Simulation summary

Task: estimate the DFT-HSE06 result for BaAl2O4 in Ama2.
Answer: theoretical E$_g$^dir 5.588 eV
Measurements on BaAl2O4 (P63) find an optical gap of 6.5 eV (roughly, at 10 K, by ultraviolet excitation spectroscopy, on a powder).

Task: estimate the PET-OMAD-S (machine-learned potential) result for Ga$_6$CdMgBa$_2$ in C222, orthorhombic.
Answer: isotropic shear modulus μ (Hill approximation) 25.63 GPa, E$_{VRH}$ 64.54 GPa, highest Γ-point phonon frequency of the simulation cell 225.7 cm^-1, mixing enthalpy with respect to I-4m2 BaMgGa$_3$ and I-4m2 BaCdGa$_3$ 0.004 meV/atom, Poisson's ratio (Hill) 0.259 and longitudinal sound speed in the polycrystalline material 3.630 km s⁻¹

Task: estimate the DFT-r2SCAN result for SnCa$_2$Se$_2$S in Imm2, orthorhombic ((001) biaxial strain, ε$_∥$ = +2.25%, ε$_⊥$ = 0).
Answer: min. optical phonon freq. at Γ (imag. as negative) -59.81 cm^-1, average high-frequency dielectric constant 8.488 and static refractive index n(0) averaged over directions 2.913

Q: What does vdW-DF-cx give for PtLaCa in Cmcm, orthorhombic?
A: The density of states within about 0.2 eV of the Fermi energy is 0.821 states/eV per atom.

Task: estimate the DFT-r2SCAN result for Cd$_5$MgTe$_6$ in C222, orthorhombic.
Answer: V/N 35.0 Å^3/atom

Q: What does DFT-r2SCAN give for ZnCu7 in Fm-3m?
A: The electron-phonon interaction constant lambda is 0.158 and the electronic mean free path at T = 300 K is 29.67 nm.

Q: What does PBEsol+DMFT give for A15 Cr$_3$Si (-2.4% isotropic strain within the (001) plane)?
A: The theoretical energy gap is 0.00 eV.
When unstrained Cr3Si (A15, Pm-3n) is measured, the band gap is 0 eV (metallic, no gap).

Q: What does PET-MAD-S 1.6 (machine-learned potential) give for Ag2 Pb1 S2 Se2 Ti1 in C2, monoclinic?
A: The E$_{form}$ is -0.70 eV/atom.

Task: estimate the DFT-r2SCAN result for HgAg$_2$GeSSe$_3$ in Cm, monoclinic (+1% isotropic strain within the (001) plane).
Answer: maximum first-shell Ag–neighbour separation r$_{max}$ 2.678 Å and ε$_{zz}$ (z normal to the (001) plane) -1.412 %

Q: What does r2SCAN+rVV10 give for PbB$_2$S$_2$OF$_2$ in Cm, monoclinic?
A: The theoretical energy gap is 2.76 eV.

Q: What does DFT-HSE06 give for NbHf$_3$C$_2$N$_2$ in Pmm2, orthorhombic?
A: The theoretical energy gap is 0.00 eV.

Task: estimate the PBEsol+D3(BJ) result for Al2SbAs in P-4m2 (2 + 2 superlattice) (remark: doubtful: it includes the strain energy of another functional's geometry).
Answer: E$_{form}$ -0.17 eV/atom

Q: What does DFT-PBEsol give for CuCdO$_2$ in I-42d, tetragonal?
A: The density of states within about 0.2 eV of the Fermi energy is 0.533 states/eV per atom, the spin polarisation in the vicinity of the Fermi level is -41.64 % and the max. atomic spin moment m$_s$ is 0.541 Bohr magnetons.

Q: What does LAK give for Al2SnO5 in Cmcm?
A: The theoretical energy gap is 4.29 eV.

Task: estimate the vdW-DF-C09 result for LiLa2AuO2Se2 in P-4m2 (+2.4% biaxial strain in the (001) plane).
Answer: V/N 19.3 Å^3/atom

Q: What does PET-OMAD-S+D3(BJ) (machine-learned potential) give for AlGaHgTe$_3$Se in P1, triclinic?
A: The E$_{form}$ is -0.30 eV/atom.

Q: What does r2SCAN+SOC give for MoCu in P63/mmc?
A: The E$_{form}$ is 1.05 eV/atom.

Task: estimate the r2SCAN+rVV10 result for ZnRb$_2$GeSe$_4$ in I-42m, tetragonal.
Answer: conduction-band effective mass 0.51 mₑ

Q: What does DFT-HSE06 give for α-NaFeO2-type HfSrN$_2$ (+2% isotropic strain within the (0001) plane)?
A: The theoretical energy gap is 1.08 eV.

Q: What does PET-OMAD-S (machine-learned potential) give for Au$_2$CaSr$_3$Sb$_2$ in P-4m2, tetragonal?
A: The bulk modulus B is 43 GPa.

Q: What does B3LYP give for In$_4$NP$_2$As in Pmm2, orthorhombic?
A: The theoretical energy gap is 0.61 eV.

Task: estimate the AM05+SOC result for InIrLaCa in Amm2, orthorhombic.
Answer: density of states within about 0.2 eV of the Fermi energy 0.625 states/eV per atom and average Fermi velocity 3.500 10⁵ m/s

Task: estimate the DFT-HSE06 result for NbInO$_4$ in Pnc2, orthorhombic ((001) biaxial strain, ε$_∥$ = +2.4%, ε$_⊥$ = 0).
Answer: theoretical E$_g$^dir 4.671 eV

Q: What does SCAN give for CoMoSi in P-62m, hexagonal (remark: doubtful: it includes the strain energy of another functional's geometry)?
A: The E$_{form}$ is -0.37 eV/atom.

Q: What does MVS give for NbAlBa$_2$O$_6$ in Fm-3m, cubic (remark: doubtful)?
A: The m$_h$* (harmonic average over directions) is 1.221 mₑ.

Task: estimate the PBEsol+DMFT result for Ru$_2$SrSi$_2$ in I4/mmm, tetragonal.
Answer: theoretical energy gap 0.00 eV

Task: estimate the PBEsol+D3 result for Mg2Si2P3Sb in C2.
Answer: m$_h$* (harmonic average over directions) 0.285 mₑ

Task: estimate the optB88-vdW result for AlNiCo$_2$ in P4/mmm, tetragonal (remark: doubtful: it includes the strain energy of another functional's geometry).
Answer: mixing enthalpy with respect to Pm-3m Ni$_3$Al and Pm-3m Co$_3$Al 4.807 meV/atom

Task: estimate the DFT-r2SCAN result for wurtzite CdSe in P6$_3$mc, hexagonal (+1% isotropic strain within the (10-10) plane).
Answer: min. optical phonon freq. at Γ (imag. as negative) 34.63 cm^-1

Q: What does PET-OMat-S (machine-learned potential) give for Al$_2$ScN$_3$ in Immm, orthorhombic?
A: The E$_{form}$ is -1.41 eV/atom.

Task: estimate the HISS result for Ni$_3$Si in I4/mmm, tetragonal.
Answer: density of states within about 0.2 eV of the Fermi energy 0.299 states/eV per atom and average Fermi velocity 7.755 10⁵ m/s

Q: What does DFT-HSE06 give for NiSrF$_6$ in R-3m, rhombohedral (-3% isotropic strain within the (11-20) plane)?
A: The theoretical energy gap is 3.78 eV.